We ran DFT (r2SCAN) on beryllium cadmium mercury telluride (Be2CdHgTe4) (I-4) (remark: doubtful) and found that its CBM effective mass is 0.19 m0. When AlGa3P3N (Pm) is calculated with mBJ, the hole effective mass (harmonic mean over directions) is 0.379 m0. We ran hybrid DFT (HSE06) on FrLaO2 (P63/mmc) and found that its computed band-gap energy is 4.13 eV. When montroydite (HgO) (Pnma) (+2% biaxial strain in the (001) plane) is calculated with r2SCAN+D3(BJ), the softest optical mode frequency at q = 0 (negative if unstable) is 37.28 cm-1. When Bi2SiO5 (Cmc21) (-3% strain applied along the [100] axis) is calculated with DFT (PBEsol), the softest optical mode frequency at q = 0 (negative if unstable) is 62.78 cm-1, the average electronic part of the relative permittivity is 5.078 and the isotropically averaged refractive index n(λ → ∞) is 2.253. We ran DFT (LDA) on Mg4SeTe3 (Cmmm) and found that its mean atomic volume is 23.7 A^3/atom. We ran DFT (r2SCAN) on sodium beryllium phosphide (NaBeP) (P4/nmm) and found that its heat of formation is -0.57 eV atom⁻¹. We ran optPBE-vdW on MgKRbGeO4 (I-4) and found that its mean atomic volume is 16.7 A^3/atom. When CaYB4 (P6/mmm) is calculated with hybrid DFT (HSE06) (remark: without LO-TO splitting), the highest-frequency Γ mode without LO–TO splitting is 655 cm-1. We ran DFT (PBEsol) on molybdenum niobium nitride (MoNb5N6) (P-6m2) (remark: without LO-TO splitting) and found that its highest-frequency Γ mode without LO–TO splitting is 662 cm-1. We ran DFT (r2SCAN) on GaAlSb2O8 (P2) (biaxially strained by +0.5% in the (001) plane) and found that its a-axis length is 4.524 angstrom, its length of lattice vector b is 5.533 angstrom, its lattice constant c is 4.960 angstrom, its mass density is 6.262 g cm⁻³, its average nearest-neighbour interatomic distance is 1.936 angstrom and its minimum first-shell distance around O is 1.892 angstrom. We ran DFT (PBEsol) on indium gallium phosphide (In3GaP4) (Amm2) (remark: doubtful) and found that its average electronic part of the relative permittivity is 10.45 and its isotropically averaged refractive index n(λ → ∞) is 3.232. We ran LC-ωPBE on Pb3Ge2S2Se3 (R3m) and found that its computed band-gap energy is 4.49 eV. We ran MS-PBEl on Cu3Au-type Pt3Hf and found that its mean atomic volume is 15.7 A^3/atom. In experiments on Pt3Hf (P63/mmc), the volume is 15.83 Å³/atom (diffraction). We ran DFT (PBEsol) on titanium tungsten niobium carbide (TiWNbC3) (P3m1) and found that its K0 is 324 GPa. When manganese gallium tin silicide (Mn6Ga2SnSi3) (Cmmm) is calculated with DFT (PBEsol), the mean atomic volume is 12.4 A^3/atom.